{"compound": "Hf4NiIr", "space_group": "F-43m", "method": "r2SCAN", "cell volume per atom [Å³/atom]": 18.5}
{"compound": "TbNbRu2", "space_group": "P4/mmm", "method": "r2SCAN", "cell volume per atom [Å³/atom]": 17.6}
{"compound": "Sr2Ti3O8", "space_group": "C2/m", "method": "r2SCANh", "cell volume per atom [Å³/atom]": 13.2}
{"compound": "Tl2BaTe2", "space_group": "P-3m1", "method": "r2SCAN+rVV10", "cell volume per atom [Å³/atom]": 40.1}
{"compound": "Tl3AsS3", "space_group": "R3m", "method": "r2SCAN+rVV10", "cell volume per atom [Å³/atom]": 26.4, "lab value": "volume 26.41 Å³/atom (diffraction)"}
{"compound": "S4N4 (tetrasulfur tetranitride)", "space_group": "I-42m", "method": "r2SCAN", "cell volume per atom [Å³/atom]": 20.3}
{"compound": "Er6Ga2Al", "space_group": "Pnma", "method": "r2SCAN+rVV10", "cell volume per atom [Å³/atom]": 24.4}
{"compound": "Li4CuNi3(PO4)4", "space_group": "Pm", "method": "r2SCAN+U", "cell volume per atom [Å³/atom]": 9.9}
{"compound": "RbPt4O8", "space_group": "R-3m", "method": "HSE06", "cell volume per atom [Å³/atom]": 17.5}
{"compound": "Zr2Se3S3", "space_group": "Pm", "method": "r2SCAN+rVV10", "cell volume per atom [Å³/atom]": 22.9}
{"compound": "CrCoB3", "space_group": "Cmcm", "method": "r2SCAN", "cell volume per atom [Å³/atom]": 7.7}
{"compound": "Hf9W4Co", "space_group": "P63/mmc", "method": "r2SCAN", "cell volume per atom [Å³/atom]": 19.6}